Simulation summary

Crystal; Symmetry; Case; Method; Remark; Result; measured
Pt2GeSi; Pmc2_1; (001)-plane biaxial strain: -3%; MACE-MPA-0 (machine-learned potential); -; "energy relative to the unstrained cell 20.37 meV/atom; mean in-plane stress, positive in tension -6.822 GPa"; -
Sb2Cr4O11; C2/m; -; PBE+U; -; "lattice constant a 14.39 Å; lattice constant b 3.783 Å; lattice constant c 9.897 Å; β of the conventional cell 132.0 °"; -
SnGe4Si; P3m1; -; r²SCAN; without LO-TO splitting; highest zone-center phonon 389 cm⁻¹; -
Pb6Ge5Sn; P3m1; -; revPBE; -; density of states within about 0.4 eV of the Fermi level 0.500 states/eV per atom; -
AlInN2; R-3m; -; PET-OMat-S (machine-learned potential); -; volume 10.7 Å³ per atom; -
B1 cesium fluoride; -; -; r²SCAN; -; electron effective mass 0.42 electron masses; -
InB4N3As2; Cm; -; LDA; doubtful: the gap is so narrow that the bands may be crossed or inverted; calculated smallest direct gap 0.736 eV; -
FeZnO2; P4mm; -; LDA; doubtful; volume 9.5 Å³ per atom; -
Mg3HgS4; P3m1; lattice parameters set to Cd3HgS4 values; HSE06@PBE; -; calculated smallest direct gap 2.016 eV; -
YScAlN3; P3m1; -; r²SCAN; -; formation energy -1.69 eV per atom; -
TaNb2N3; P-6m2; [11-20] axis strained by +2%, remaining dimensions unchanged; MACE-MPA-0 (machine-learned potential); -; "energy relative to the unstrained cell 8.770 meV/atom; uniaxial stress, positive in tension 12.66 GPa"; -
Sr3Co6Ge4P2; Immm; -; GGA-PBE; -; magnetic moment 0.10 μB per atom; -
KLaTi2O6; P4/mmm; (001) biaxial strain, ε_∥ = +2%, ε_⊥ = 0; LDA; -; "mean distance to the nearest neighbour 2.097 Å; shortest distance from La to its first shell of neighbours 2.647 Å; longest distance from La to its first shell of neighbours 2.778 Å"; -
Ta4FeP; P4/mcc; -; GGA-PBE; -; "lattice constant a 6.110 Å; lattice constant c 5.085 Å"; a = 6.101, c = 5.006 Å (Nb4CoSi type, X-ray diffraction)
BaAu3Ga4; P4/mmm; -; LDA; -; density of states within about 0.2 eV of the Fermi level 0.426 states/eV per atom; -
HfZrPd2Al2; P-62m; -; GGA-PBE; -; density of states within about 0.4 eV of the Fermi level 0.495 states/eV per atom; -
TiW2HfSi4; Pmm2; -; GGA-PBE; -; density of states within about 0.2 eV of the Fermi level 0.394 states/eV per atom; -
B2 RuGa; Pm-3m; -; GGA-PBE; -; "density 10.21 g/cm³; mean distance to the nearest neighbour 2.623 Å; lattice constant a 3.029 Å; mean distance from the Ga site to its 8 nearest neighbours 2.623 Å"; a = 3.01 Å (CsCl type)
Na2CeYSe4; C2/m; -; GGA-PBEsol; -; calculated band gap 0.00 eV; -
CoPtGeSi; Pm; -; WC; doubtful: it includes the strain energy of another functional's geometry; formation energy -0.47 eV per atom; -
Al6PAs3Sb2; P3m1; at 2 gigapascals; PET-OMat-S (machine-learned potential); -; volume 24.4 Å³ per atom; -
V4GeSi7; C2; -; LDA; -; density of states within about 0.4 eV of the Fermi level 0.507 states/eV per atom; -
CsKCl2; R-3m; (0001) biaxial strain, ε_∥ = +1%, ε_⊥ = 0; GGA-PBEsol; -; "lowest optical phonon at the zone centre (negative if imaginary) 65.96 cm⁻¹; mean electronic relative permittivity 2.447; long-wavelength refractive index (mean over directions) 1.564; birefringence (extraordinary less ordinary index) 0.003"; -
CaMnSi; P4/nmm; under uniaxial strain of +0.75% in the [001] direction; GGA-PBE; -; magnetic moment 0.66 μB per atom; -
PtRhAl4; P4/mmm; under uniaxial strain of +3% in the [100] direction; LDA; -; density of states within about 0.2 eV of the Fermi level 0.420 states/eV per atom; -
Hg3S2Se; P3m1; at 2 gigapascals; GGA-PBE; -; volume 27.1 Å³ per atom; -
Ge3Si3C; Cm; +2% uniaxial strain along [001]; GGA-PBEsol; -; "lattice constant a 12.28 Å; lattice constant b 3.660 Å; lattice constant c 11.40 Å; density 4.097 g/cm³; mean distance to the nearest neighbour 2.144 Å; shortest distance from Si to its first shell of neighbours 1.922 Å"; -
nickel monosilicide; Pmmn; under uniaxial strain of -1.2% in the [010] direction; GGA-PBEsol; -; volume 11.3 Å³ per atom; unstrained NiSi (Pnma): volume 12.15 Å³/atom (diffraction)
Ag2InScO4; P-3m1; (0001)-plane biaxial strain: +2%; GW (G0W0 from PBE); -; calculated band gap 1.99 eV; -
gallium dichloride; Pnna; (001)-plane biaxial strain: -1.5%; HSE06@PBE; -; calculated band gap 4.47 eV; -
CaAg4Sb2; R-3m; -; r²SCAN; -; calculated band gap 0.00 eV; -
In2SeS; -; sheet, +4% uniaxial strain in its plane, at right angles to a shortest lattice vector; GGA-PBEsol; -; electron effective mass 0.20 electron masses; -